{"compound": "Hf3Ti2NbN6", "space_group": "Amm2", "system": "+4.5% uniaxial strain along [100]", "method": "GGA-PBE", "mean density of states in a window of roughly ±0.4 eV centred on EF [states/eV per atom]": 0.399}
{"compound": "ZrSiS", "space_group": "P4/nmm", "system": "+1.6% biaxial strain in the (110) plane", "method": "RPBE", "volume [A^3/atom]": 17.9, "measured": "unstrained ZrSiS (P4/nmm): volume 16.95 Å³/atom (diffraction)"}
{"compound": "Pb2TiO4", "space_group": "I4/mmm", "method": "GW (G0W0@PBEsol)", "calculated band gap [eV]": 2.80}
{"compound": "MgZnO2", "space_group": "P4/mmm", "system": "+1.5% biaxial strain in the (001) plane", "method": "PET-OMAD-S (machine-learned potential)", "volume [A^3/atom]": 9.7}
{"compound": "SnSiO4", "space_group": "Cmmm", "system": "-1.5% biaxial strain in the (001) plane, other dimensions held", "method": "LDA", "remark": "without LO-TO splitting", "highest phonon wavenumber at q = 0 (without LO–TO splitting) [cm^-1]": 883}
{"compound": "Heusler MnFe2Al", "system": "on the lattice of MnFe2Si", "method": "LDA", "average Fermi velocity [10⁵ m/s]": 1.154, "largest atomic spin magnetic moment [μ_B]": 1.860}
{"compound": "SnPb2S3", "space_group": "I4/mmm", "system": "+1.5% uniaxial strain along [001]", "method": "LDA", "volume [A^3/atom]": 24.3}
{"compound": "SrMgF4", "space_group": "P4/mmm", "method": "GGA-PBE", "formation energy per atom [eV/atom]": -3.55}